Compound  Space group  System  Method  Remark  Result  lab value
Ga3AlSeTe2S3  Cm  -  vdW-DF2  -  DOS within ~0.4 eV of EF 0.083 states/eV per atom  -
In4GaSb3Te3  Pmm2  -  PBEsol  -  G_VRH 15.75 GPa; VRH Young's modulus 40.27 GPa; maximum zone-centre vibrational frequency of the computational cell 210.9 cm^-1; mixing energy relative to Ga5Sb3Te3 and In5Sb3Te3 in the Pmm2 structure -4.199 meV per atom; Poisson's ratio νH in the Hill approximation 0.278; polycrystalline longitudinal sound velocity 3.006 km/s  -
LaThN2I  P21/m  at 3 GPa  HSE06  without LO-TO splitting  highest-frequency Γ mode without LO–TO splitting 626 cm^-1  -
InAl2P2Sb  P3m1  +1.2% (0001) biaxial strain  PBEsol  -  cell volume per atom 24.9 Å^3/atom  -
tantalum niobium nitride (Ta2NbN3)  P63/mmc  -  PET-MAD-S 1.6 (machine-learned potential)  -  elastic stiffness constant C44 284.1 GPa; Poisson's ratio νH in the Hill approximation 0.189; polycrystalline longitudinal sound velocity 6.713 km/s; transverse acoustic velocity vT in polycrystalline form 4.158 km/s; Debye temperature (elastic) 617.9 K  -
Sr4Au4In3Ag intermetallic  P1  -  r2SCAN  -  cell volume per atom 26.4 Å^3/atom  -
Mg2GeSiP4  I-4  -  PBEsol  doubtful  ε∞ (isotropic average) 9.345; zero-frequency electronic refractive index (directional average) 3.057  -
AgInSe2  R-3m  -  r2SCAN  -  cell volume per atom 22.6 Å^3/atom  AgInSe2 (I-42d): volume 27.27 Å³/atom (diffraction)
Li2Al intermetallic  Cmcm  fixed Li2Ga cell  r2SCAN  -  lowest ω_opt(Γ) (< 0 if imaginary) 121.8 cm^-1  -
hafnium niobium carbide (HfNb3C4)  Pm-3m  -  r2SCAN  -  enthalpy of formation -0.81 eV atom⁻¹  -
CuAu-ordered GaAlAs2  -  at 3 GPa  PBEsol  -  lowest ω_opt(Γ) (< 0 if imaginary) 75.49 cm^-1; average lattice thermal conductivity at room temperature 37.22 W m⁻¹ K⁻¹; lattice thermal conductivity perpendicular to the c axis at room temperature 38.89 W m⁻¹ K⁻¹; lattice thermal conductivity parallel to c (300 K) 33.87 W m⁻¹ K⁻¹; Tr(κL)/3 at room temperature with zero isotopic mass variance 37.70 W m⁻¹ K⁻¹  Al0.5Ga0.5As (alloy, F-43m) at ambient pressure: thermal conductivity 11 W/(m K) (alloy)
HfN  P63/mmc  -  LDA  -  enthalpy of formation -2.11 eV atom⁻¹  HfN (cubic, Fm-3m): formation enthalpy -369 kJ/mol (298 K)
palladium gallium germanide (Pd2Ga2Ge)  P-3m1  -  vdW-DF3-opt2  -  DOS within ~0.2 eV of EF 0.327 states/eV per atom  -
InB3Sb2As2  Amm2  -  PBEsol  -  bulk modulus K 81 GPa  -
magnesium tin mercury sulfide (MgSnHg2S4)  I-42m  -  GLLB-SC  -  average electron effective mass 0.49 m_0  -
copper gallium diselenide (CuGaSe2)  P3m1  -  PBEsol  -  DOS within ~0.2 eV of EF 0.179 states/eV per atom  -
tetradymite-type Sb2SeTe2  R-3m  +4.5% shear strain between [1-100] and [0001]  sX-LDA  doubtful: the gap is so narrow that the bands may be crossed or inverted  calculated lowest direct bandgap 0.043 eV  unstrained Sb2SeTe2 (R-3m): band gap 0.34 eV (296 K, optical transmission)
Pt3SeS3Te2  P3m1  +1.2% (0001) biaxial strain  r2SCAN+D3(BJ)  -  lowest ω_opt(Γ) (< 0 if imaginary) 33.11 cm^-1  -
Pb5CdS6  P-3m1  -  GLLB-SC  doubtful  average electron effective mass 0.31 m_0  -
PtPd intermetallic  I41/amd  -  RPA@r2SCAN  -  E − E(CuPt-type) 44.12 meV per atom  -
Ag2Bi2O2SSe  P4mm  -  vdW-DF2  -  cell volume per atom 20.8 Å^3/atom  -
Hg3ZnS4  Amm2  at 2 GPa  PBEsol  -  cell volume per atom 23.0 Å^3/atom  -
cadmium zinc selenide (Cd3ZnSe4)  R3m  at 3 GPa  Stillinger-Weber (force field)  without LO-TO splitting  highest-frequency Γ mode without LO–TO splitting 328 cm^-1  -
Cd5HgS4Se2  P-3m1  -  HSE06  doubtful  calculated lowest direct bandgap 0.420 eV  -
GdNiO3  R-3c  -  PBEsol  -  cell volume per atom 10.4 Å^3/atom  -
iron silicide (Fe5Si)  C2/m  -  LDA  -  calculated VBM–CBM gap 0.00 eV  -
MgZn3S2Se2  R3m  ε_[0001] = +1%, uniaxial  BEEF-vdW  -  cell volume per atom 23.1 Å^3/atom  -
zirconium titanium copper selenide (Zr3Ti3CuSe2)  P-62m  -  PBEsol  without LO-TO splitting  highest-frequency Γ mode without LO–TO splitting 276 cm^-1  -
strontium lanthanum platinum phosphide (SrLaPt2P2)  P-3m1  -  vdW-DF3-opt2  -  cell volume per atom 21.4 Å^3/atom  -
BaTa2As2O11  R-3m  -2.4% (11-20) biaxial strain  PBEsol  -  lowest ω_opt(Γ) (< 0 if imaginary) -92.79 cm^-1; ε∞ (isotropic average) 4.012; zero-frequency electronic refractive index (directional average) 2.003  -
Zr2HgI2Br2  C2/m  -  HSE06  doubtful: it relaxed to a cell whose proportions differ from the given one's by over 8%  enthalpy of formation -1.11 eV atom⁻¹  -
AlIn3O4F4  P3m1  -  HSE06  -  enthalpy of formation -2.26 eV atom⁻¹  -